Computed values

We ran SevenNet-l3i5 (machine-learned potential) on TaMoN2 (P-3m1) and found that its C44 is 56.96 GPa.
We ran PET-OMat-S (machine-learned potential) on NbMnB (No. 189) and found that its C44 is 195.2 GPa, its Poisson's ratio from the Hill-averaged bulk and shear moduli is 0.225, its polycrystalline P-wave velocity is 7.902 km s⁻¹, its transverse acoustic velocity vT in polycrystalline form is 4.708 km s⁻¹ and its θD from the mean sound velocity is 692.6 K.
We ran SevenNet-0 (machine-learned potential) on LaTiAl₂O₆ (No. 123) and found that its C44 is 74.18 GPa.
When TiN (No. 194) is calculated with MACE-MPA-0 (machine-learned potential), the C44 is 135.6 GPa, the Poisson's ratio from the Hill-averaged bulk and shear moduli is 0.221, the polycrystalline P-wave velocity is 9.637 km s⁻¹, the transverse acoustic velocity vT in polycrystalline form is 5.769 km s⁻¹ and the θD from the mean sound velocity is 899.5 K. In experiments on TiN (B1, Fm-3m), the Debye temperature is 636 K (calorimetric, computed per mole of metal atoms only, low-temperature specific heat). In experiments on TiN (Fm-3m), the Poisson's ratio is 0.22 (ceramic), the longitudinal speed of sound is 9.4 km/s (Brillouin scattering) and the transverse speed of sound is 5.72 km/s (Brillouin scattering).
We ran LDA on PtS₂ (No. 164) and found that its C44 is 66.84 GPa.
When HgCd₃S₂Te₂ (No. 156) is calculated with Stillinger-Weber (force field), the C44 is 22.30 GPa.
We ran SevenNet-l3i5 (machine-learned potential) on TiNb₂CN₂ (No. 156) and found that its C44 is 143.8 GPa, its Poisson's ratio from the Hill-averaged bulk and shear moduli is 0.304, its polycrystalline P-wave velocity is 7.724 km s⁻¹, its transverse acoustic velocity vT in polycrystalline form is 4.097 km s⁻¹ and its θD from the mean sound velocity is 618.7 K.
We ran PBEsol on AuZn (Pm-3m) (on the lattice of CuZn) and found that its C44 is 160.0 GPa and its Poisson's ratio from the Hill-averaged bulk and shear moduli is 0.419.
We ran GFN1-xTB (tight binding) on GaAlAs2 (P3m1) and found that its C44 is 23.83 GPa, its Poisson's ratio from the Hill-averaged bulk and shear moduli is 0.293, its theoretical Vickers hardness (Hv, empirical model) is 4.442 GPa, its polycrystalline P-wave velocity is 4.735 km s⁻¹, its transverse acoustic velocity vT in polycrystalline form is 2.560 km s⁻¹ and its θD from the mean sound velocity is 300.0 K.
When CeYIr₆B₄ (No. 191) is calculated with MACE-MPA-0 (machine-learned potential), the C44 is 125.1 GPa.
We ran MACE-MPA-0 (machine-learned potential) on ScGa₃B₄O₁₂ (No. 155) and found that its C44 is 42.01 GPa, its Poisson's ratio from the Hill-averaged bulk and shear moduli is 0.333, its polycrystalline P-wave velocity is 7.854 km s⁻¹, its transverse acoustic velocity vT in polycrystalline form is 3.932 km s⁻¹ and its θD from the mean sound velocity is 617.0 K.
When low quartz (SiO₂) is calculated with MACE-MPA-0 (machine-learned potential), the C44 is 52.26 GPa, the Poisson's ratio from the Hill-averaged bulk and shear moduli is 0.069, the polycrystalline P-wave velocity is 6.065 km s⁻¹, the transverse acoustic velocity vT in polycrystalline form is 4.128 km s⁻¹ and the θD from the mean sound velocity is 564.4 K. Experiment gives it a C44 of 57.9 GPa (quartz, single crystal, 293 K), a Poisson's ratio of 0.084 (low quartz, 296 K), a longitudinal speed of sound of 5.9 km/s (quartz), a transverse speed of sound of 4.05 km/s (Voigt-Reuss-Hill average of measured elastic constants) and a Debye temperature of 570 K (α-quartz, 298 K, from elastic constants).
We ran r²SCAN+rVV10 on CsCl-type LaIn (Pm-3m) and found that its C44 is 42.14 GPa and its Poisson's ratio from the Hill-averaged bulk and shear moduli is 0.311.
We ran PET-OMat-S+D3(BJ) (machine-learned potential) on LiAgGa₂S₄ (No. 121) and found that its C44 is 25.52 GPa, its Poisson's ratio from the Hill-averaged bulk and shear moduli is 0.333, its polycrystalline P-wave velocity is 4.783 km s⁻¹, its transverse acoustic velocity vT in polycrystalline form is 2.394 km s⁻¹ and its θD from the mean sound velocity is 293.7 K.
When Au (No. 225) is calculated with PBE, the C44 is 30.19 GPa, the Poisson's ratio from the Hill-averaged bulk and shear moduli is 0.432, the polycrystalline P-wave velocity is 3.083 km s⁻¹, the transverse acoustic velocity vT in polycrystalline form is 1.064 km s⁻¹ and the θD from the mean sound velocity is 137.8 K. Experimentally, Au (Fm-3m) has a C44 of 42.3 GPa, a Poisson's ratio of 0.44 (293 K), a longitudinal speed of sound of 3.24 km/s (approximate), a transverse speed of sound of 1220 m/s and a Debye temperature of 165 K (fcc, 0 K, calorimetric).
We ran MACE-MPA-0+D3(BJ) (machine-learned potential) on Ba2InSbO6 (P4/mmm) and found that its C44 is 70.09 GPa, its Poisson's ratio from the Hill-averaged bulk and shear moduli is 0.234, its polycrystalline P-wave velocity is 5.679 km s⁻¹, its transverse acoustic velocity vT in polycrystalline form is 3.345 km s⁻¹ and its θD from the mean sound velocity is 450.4 K.
We ran PBE on W (Im-3m) and found that its C44 is 141.5 GPa, its Poisson's ratio from the Hill-averaged bulk and shear moduli is 0.291, its polycrystalline P-wave velocity is 5.143 km s⁻¹, its transverse acoustic velocity vT in polycrystalline form is 2.791 km s⁻¹ and its θD from the mean sound velocity is 366.9 K. In experiments on it, the C44 is 151 GPa (bcc, single crystal, 298 K), the Poisson's ratio is 0.28 (bulk), the longitudinal speed of sound is 5220 m/s (298 K, annealed), the transverse speed of sound is 2.909 km/s (cubic, 0 K) and the Debye temperature is 400 K (compiled low-temperature limit).
We ran GFN1-xTB (tight binding) on In₂PAs (No. 115) and found that its C44 is 21.93 GPa, its Poisson's ratio from the Hill-averaged bulk and shear moduli is 0.370, its theoretical Vickers hardness (Hv, empirical model) is 2.591 GPa, its polycrystalline P-wave velocity is 4.033 km s⁻¹, its transverse acoustic velocity vT in polycrystalline form is 1.833 km s⁻¹ and its θD from the mean sound velocity is 204.4 K.
We ran PET-OMat-S (machine-learned potential) on CdHgSnS4 (I-4) and found that its C44 is 18.48 GPa.
We ran MACE-MPA-0 (machine-learned potential) on Fe₂PtPd (No. 123) and found that its C44 is 99.74 GPa, its Poisson's ratio from the Hill-averaged bulk and shear moduli is 0.310, its polycrystalline P-wave velocity is 4.832 km s⁻¹, its transverse acoustic velocity vT in polycrystalline form is 2.536 km s⁻¹ and its θD from the mean sound velocity is 349.9 K.
We ran MACE-MPA-0 (machine-learned potential) on Ga₃As₂Sb (No. 156) and found that its C44 is 23.58 GPa, its Poisson's ratio from the Hill-averaged bulk and shear moduli is 0.282, its theoretical Vickers hardness (Hv, empirical model) is 3.984 GPa, its polycrystalline P-wave velocity is 4.096 km s⁻¹, its transverse acoustic velocity vT in polycrystalline form is 2.258 km s⁻¹ and its θD from the mean sound velocity is 253.8 K.
We ran MEAM (force field) on MnCoFe6 (R-3m) and found that its C44 is 70.18 GPa.
We ran PET-OMAD-S (machine-learned potential) on In4GaAlAs6 (P3m1) and found that its C44 is 23.14 GPa, its Poisson's ratio from the Hill-averaged bulk and shear moduli is 0.289, its theoretical Vickers hardness (Hv, empirical model) is 4.142 GPa, its polycrystalline P-wave velocity is 4.188 km s⁻¹, its transverse acoustic velocity vT in polycrystalline form is 2.283 km s⁻¹ and its θD from the mean sound velocity is 254.5 K.
We ran PBEsol on BaAuBi (No. 194) and found that its C44 is 22.17 GPa, its Poisson's ratio from the Hill-averaged bulk and shear moduli is 0.273, its polycrystalline P-wave velocity is 2.858 km s⁻¹, its transverse acoustic velocity vT in polycrystalline form is 1.598 km s⁻¹ and its θD from the mean sound velocity is 167.5 K.